FeIrNiPt (No. 10)
functional: SevenNet-0 (machine-learned potential)
remark: not the ground state
G_Hill: 56.01 GPa
Hill-averaged Young's modulus: 156.4 GPa
Hill-averaged Poisson ratio: 0.396
polycrystalline longitudinal sound velocity: 4.556 km s⁻¹
transverse sound velocity v_t of the polycrystalline aggregate: 1.887 km s⁻¹
elastic Debye temperature θ_D: 268.7 K

NiSi₄Zr₃ (No. 6), keeping the Zr₃TiSi₄ lattice
functional: GGA-PBEsol
average nearest-neighbor distance: 2.520 Å
mean distance d_avg of the 7 nearest atoms from the Ni site: 2.670 Å

O₄ScTa (No. 13), keeping the InTaO₄ lattice
functional: GGA-PBE
hole eff. mass (directional harmonic avg.): 2.748 m_0

CNiO₃ (No. 167), uniaxial strain ε = +1% along [11-20]
functional: GGA-PBEsol
remark: doubtful
hole eff. mass (directional harmonic avg.): 3.004 m_0

S₃SeW₂ (No. 156)
functional: PBE+D3(BJ)
cell volume per atom: 18.0 Å³ per atom

Mo₃ReS₅Se₃ (No. 6), uniaxial strain ε = -1% along [010]
functional: PBE+D3(BJ)
cell volume per atom: 18.0 Å³ per atom

Cr₂Si (No. 164), (11-20)-plane biaxial strain: -2.4%
functional: PET-OMat-S (machine-learned potential)
energy relative to the unstrained structure: 13.30 meV per atom
mean in-plane stress σ_∥ (positive = tensile): -7.971 GPa

AuCsSe (No. 63), (001)-plane biaxial strain: +0.75%
functional: GGA-PBEsol
a-axis length: 7.193 Å
length of lattice vector b: 8.678 Å
lattice parameter c: 6.861 Å
mass per unit volume: 6.341 g/cm3
average nearest-neighbor distance: 2.818 Å
min. Se–1NN distance: 2.423 Å
measured: AuCsSe (Cmcm): a = 7.165, b = 8.625, c = 6.862 Å (diffraction, on the paper's own axes)

InO₃Sc (No. 194), (0001)-plane biaxial strain: -0.75%
functional: GGA-PBEsol
average electron effective mass: 0.30 m_0

AsB₂Sb (No. 115), (001)-plane biaxial strain: +1%
functional: DFT-LDA
cell volume per atom: 15.7 Å³ per atom

Ag₂LiSn (No. 221)
functional: GGA-PBEsol
bulk modulus: 70 GPa

Mn₃Sn (No. 194), AFM, alternating (0001) planes
functional: RPBE
DOS within ~0.2 eV of E_F: 0.636 states/eV per atom
maximum spin magnetic moment on a single atom: 1.894 μB
measured: Mn3Sn (P63/mmc): ordered moment 3 μB (for Mn, by neutron diffraction)

HfSSe (No. 156)
functional: PBE+D3(BJ)
average electron effective mass: 0.50 m_0

MgO₄Zn₃ (No. 25), +1.5% biaxial strain in (001), no Poisson relaxation
functional: HSE06@PBE
calculated smallest direct gap: 2.814 eV
measured: Mg0.25Zn0.75O (alloy, wurtzite, P63mc): band gap 3.8 eV (film, 300 K, optical absorption)

Ca4SbB3O10 (Cm)
functional: HSE06@PBE
calculated band gap: 4.02 eV

ReS₄W (No. 187)
functional: DFT-LDA
cell volume per atom: 16.9 Å³ per atom